DFT results

compound & symmetry & system & functional & result & experiment \\
\hline
α-manganese(II) telluride & - & - & PBE & mean atomic volume 23 Å³ per atom & volume = 25.70 Å³/atom (300 K, diffraction) \\
Y$_{2}$Ru$_{2}$O$_{7}$ (yttrium ruthenate) & Fd$\bar{3}$m & - & LDA & D(E) averaged from about 0.4 eV below to about 0.4 eV above E$_{F}$ 0.653 states/eV per atom; degree of spin polarisation around E$_{F}$ -9.75 %; maximum spin magnetic moment on a single atom 0.158 μ_B & ordered moment = 1.36 μB (cubic pyrochlore, for Ru, neutron powder diffraction) \\
NaCl-type hafnium monocarbide & - & +1% (001) biaxial strain & PW91 & D(E) averaged from about 0.2 eV below to about 0.2 eV above E$_{F}$ 0.141 states/eV per atom; strain energy per atom 4.306 meV/atom; average in-plane normal stress (+ tensile, − compressive) 5.350 GPa & - \\
C$_{3}$SiSn$_{2}$ & Cm & - & PBE & D(E) averaged from about 0.2 eV below to about 0.2 eV above E$_{F}$ 0.237 states/eV per atom & - \\
C$_{4}$TaZr$_{5}$ & P3m1 & at p = 3 GPa & PW91 & D(E) averaged from about 0.2 eV below to about 0.2 eV above E$_{F}$ 0.521 states/eV per atom & - \\
Li$_{2}$O$_{6}$OsPt & R$\bar{3}$ & -3% (0001) biaxial strain & revTPSS & D(E) averaged from about 0.2 eV below to about 0.2 eV above E$_{F}$ 0.408 states/eV per atom & - \\
C$_{2}$MnNb$_{4}$S$_{4}$ & P2/m & - & LDA & net spin moment 0.1 μB/atom & - \\
cubic BTO & - & - & PBE+SOC & mean atomic volume 13 Å³ per atom & volume = 13.14 Å³/atom (298 K, diffraction) \\